## monoclinic Li$_{7}$Cu (C2/m)
DFT (LDA) results
remark: doubtful: it includes the strain energy of another functional's geometry
energy relative to the Cmmm structure: 1.25 meV/atom

## orthorhombic Ni$_{3}$Ag$_{5}$ (Cmmm), FM
MS-PBEl results
calculated band gap: 0.00 eV

## triclinic C$_{9}$H$_{5}$N (P-1), biaxially strained by +3% in the (010) plane
r²SCAN+rVV10 results
remark: doubtful: the cell may not be fully relaxed
hole mass (harmonic mean over directions): 3.256 m_e

## monoclinic Pd$_{4}$Ag$_{5}$ (C2/m)
DFT (LDA) results
volume: 15.1 Å³ per atom

## α-Mg$_{2}$C$_{3}$
r²SCAN+rVV10 results
volume: 12.4 Å³ per atom

## triclinic Cd$_{2}$Hg$_{2}$Te$_{3}$S (P1), uniaxially strained by -3% along [001], zero transverse strain
DFT (r2SCAN) results
energy relative to the unstrained cell: 5.644 meV/atom
uniaxial stress, positive in tension: -1.730 GPa

## rhombohedral Zr$_{7}$C$_{3}$N$_{4}$ (R-3m), uniaxially strained by -0.5% along [11-20]
DFT-PBEsol results
density of states within about 0.4 eV of the Fermi level: 0.267 states/eV per atom
energy relative to the unstrained cell: 0.433 meV/atom
uniaxial stress, positive in tension: -2.104 GPa

## Fe2Co2Al7 (C2/m)
DFT (r2SCAN) results
net magnetic moment: 0.45 μB per atom

## tetragonal La$_{2}$Ir$_{3}$AlSi$_{4}$ (P-4m2), 1.5 GPa
BEEF-vdW results
volume: 18.0 Å³ per atom

## monoclinic NaKIn$_{2}$O$_{2}$ (Cm)
MACE-MPA-0 (machine-learned potential) results
lowest optical phonon at the zone centre (negative if imaginary): 59.19 cm⁻¹

## orthorhombic Ga$_{5}$Sb$_{2}$AsSe$_{3}$ (Pmm2)
DFT-PBEsol results
formation energy: -0.32 eV per atom

## orthorhombic Sr$_{2}$Cr$_{3}$O$_{5}$ (Cmmm)
PET-OMat-S (machine-learned potential) results
volume: 14.6 Å³ per atom

## rhombohedral AgGaS$_{2}$ (R3m)
DFT-PBEsol results
volume: 18.6 Å³ per atom
experimental value: AgGaS2 (I-42d): volume 21.15 Å³/atom (diffraction)

## tetragonal Ti$_{3}$Ni$_{4}$ (I4/mmm)
DFT (r2SCAN) results
bulk modulus: 161 GPa

## monoclinic MnHgF$_{2}$ (C2/m), biaxially strained by +2% in the (001) plane
evGW0@r²SCAN results
calculated band gap: 2.06 eV

## CsKNb2O6 (Amm2)
DFT-PBEsol results
static dielectric constant: 81.3

## monoclinic FePt$_{3}$Ni$_{8}$ (P2/m)
EAM (force field) results
volume: 11.5 Å³ per atom

## orthorhombic La$_{2}$YBiTe$_{2}$ (Imm2), uniaxially strained by -2.4% along [001]
DFT-PBEsol results
density of states within about 0.2 eV of the Fermi level: 0.550 states/eV per atom
energy relative to the unstrained cell: 2.921 meV/atom
uniaxial stress, positive in tension: -1.177 GPa

## Pt5Sn2 (P4/mmm), +1% uniaxial strain along [110]
DFT (r2SCAN) results
mean transverse strain: -0.330 %

## rhombohedral CsReCl$_{6}$ (R-3m), 1 GPa
DFT-PBEsol results
calculated band gap: 0.00 eV

## triclinic C$_{4}$H$_{20}$Cl$_{6}$Ir$_{2}$O$_{6}$ (P-1), uniaxially strained by +1.5% along [100]
r²SCAN+D3(BJ) results
remark: doubtful
mean electron effective mass: 4.02 electron masses

## L21 FeCo$_{2}$In
HISS results
density of states within about 0.2 eV of the Fermi level: 0.348 states/eV per atom
spin polarisation near the Fermi level: -41.16 %
largest spin moment on one atom: 3.443 μB

## tetragonal Hf$_{2}$Fe$_{2}$In (P4/mbm)
TM results
calculated band gap: 0.00 eV

## Ni3S (C2/m)
PET-OMAD-S (machine-learned potential) results
volume: 11.4 Å³ per atom